Formula; Symmetry; System; Theory; Calculated band gap [eV]; measured
orthorhombic CrSb₂; Pnn2, #34; -; PBEsol; 0.0; CrSb2 (marcasite/loellingite type, Pnnm): band gap 0.16 eV (300 to 550 K, thermal gap, from slope Eg/2kT, resistivity vs temperature)
tetragonal SnSe₂; I4/mcm, #140; -; LDA; 0.0; SnSe2 (P-3m1): band gap 1.03 eV
WCr2PtC; P4/mmm; -; r2SCAN; 0.0; -
monoclinic Al₂WTi₂; C2/m, #12; pressure: 5 GPa; r2SCAN; 0.0; -
orthorhombic Sn₄C₃O; Cmmm, #65; -; HSE06; 0.0; -
trigonal PbBa₂S₃; P3̄m1, #164; P3̄m1 ordered phase, 17% dissimilar pairs; LDA; 1.2; -
orthorhombic Al₃TaTi₂; Cmmm, #65; -; r2SCAN; 0.0; -
tetragonal B₄P₃As; I4̄2m, #121; -3% strain applied along the [001] axis; DD-RSH-CAM; 1.3; -
triclinic ordered Sr₅N₂Se₀.₅S₁.₅; P1, #1; -3% biaxial strain in (010), no Poisson relaxation; HSE06; 1.7; -
tetragonal HgCoRhTa; I4̄m2, #119; -; HSE06; 0.0; -
rhombohedral CrCaF₆; R3̄, #148; -; LDA; 0.0; -
rhombohedral ordered In₂Si₁.₅Ge₀.₅O₇; R3̄m, #166; -; PBEsol; 1.7; -
tetragonal Ni₃Pt₄Cr; I4/mmm, #139; -2.4% strain applied along the [001] axis; HISS; 0.0; -
monoclinic Hg₂SO₄; P2/c, #13; biaxially strained by +1.2% in the (001) plane; HSE06@PBE; 3.0; -
monoclinic InCdAu₆Sc₈; C2/m, #12; -; BLYP; 0.0; -
monoclinic Sc₂Y₃SiTe₅; C2/m, #12; -; LDA; 0.0; -
tetragonal Pb₄CdS₅; I4/mmm, #139; -; HLE17; 1.4; -
orthorhombic Pd₂AgY₃Si₂Ge; Amm2, #38; +3% strain applied along the [100] axis; r2SCAN; 0.0; -
orthorhombic ScBiCu₂Se₄; Fmm2, #42; -; r2SCAN; 0.9; -
In2SnAs; P63/mmc; -; optPBE-vdW; 0.0; -
monoclinic ordered Co₃Si₀.₅Ge₁.₅; Cm, #8; -2.4% strain applied along the [001] axis; r2SCAN; 0.0; -
rhombohedral ordered AlP₀.₅As₀.₅; R3m, #160; biaxially strained by -2.4% in the (101̄0) plane; r2SCAN+D3(BJ); 1.5; -
orthorhombic CaTiO3; Pnma; -; HSE06; 3.9; band gap 3.4 eV (single crystal)
CuAlO2; Pna21; -; PBEsol; 0.6; -
Sn6Ge5Si5; P3m1; -1% biaxial strain in the (0001) plane; HSE06; 0.0; -
monoclinic ordered YAuSi₀.₂₅Ge₀.₇₅; Cm, #8; +2.4% biaxial strain in (010), no Poisson relaxation; HISS; 0.0; -
C10H8I2N2Pt; C2/c; at 4 GPa; HSE03; 2.0; -
orthorhombic In₈AuAg₃; Ibam, #72; -; HSE06; 0.0; -
triclinic Cu₄Mg₄EuCa; P1̄, #2; -; r2SCAN; 0.0; -
tetragonal Al₅Ni₃Pt₂; P4/mmm, #123; -; HSE06; 0.0; -
rhombohedral TiMnBr₆; R3̄, #148; -; TASK; 1.4; -
Ca2MnI6; R-3; -; rev-vdW-DF2; 1.8; -